When SrNi2AlO6 [P-1] is calculated with DFT-r2SCAN, the formation energy is -2.07 eV per atom.

We ran DFT-r2SCAN on PrNiTeO6 [P-31c] and found that its volume is 13.0 Å³ per atom.

When SrHfO3 (Pm-3m) is measured, the band gap is 6.1 eV (cubic perovskite). When cubic perovskite SrHfO3 is calculated with DFT-r2SCAN, the computed band gap is 4.36 eV.

In the lab, KNi2Se2 (I4/mmm) shows a volume of 20.49 Å³/atom (300 K, diffraction). When KNi2Se2 [I4/mmm] (compare: mixture) is calculated with DFT-PBE, the volume in PBE is 20.70 Å³ per atom, the formation energy in PBE is -0.515 eV per atom and the largest moment on an atom in PBE is 0.77 μB.

We ran DFT-r2SCAN on LuNiC2 [Amm2] and found that its density is 9.37 g/cm³, its energy above competing phases is -43 meV/atom, its cohesive energy is 6.47 eV/atom and its states at Fermi level is 0.22 per eV per atom.

We ran r2SCAN+D4 on Li4Bi4Cu2S9 [R-3m] and found that its density is 5.43 g/cm³, its energy above competing phases is 85 meV/atom and its states at Fermi level is 0.23 per eV per atom.

We ran r2SCAN+U+rVV10 on NaAg4Mn2Cl12 [P2/m] and found that its largest atomic moment is 4.44 μB, its magnetisation is 0.18 T, its size of the spin polarisation at Fermi level is 100 % and its lead of parallel spins over the best other order is 6 meV per magnetic atom.

We ran DFT-r2SCAN on Li2ZnTiO4 [P4/nmm] and found that its formation energy is -2.50 eV per atom.

We ran r2SCAN+rVV10 on EuInBS3 [C2/m] (remark: the magnetic order is undecided) and found that its largest atomic moment is 6.82 μB, its magnetisation is 0.57 T, its size of the spin polarisation at Fermi level is 90 % and its lead of parallel spins over the best other order is 4 meV per magnetic atom.

We ran DFT-r2SCAN on TiN2 [I4/mcm] and found that its net magnetic moment is 0.00 μB per atom.

We ran DFT-r2SCAN on LiAgC2 [P-6m2] and found that its formation energy is 0.34 eV per atom.

We ran DFT-r2SCAN on MgInAlF6 [Imma] (NSP calculation) and found that its density is 3.73 g/cm³ and its cohesive energy is 4.85 eV/atom.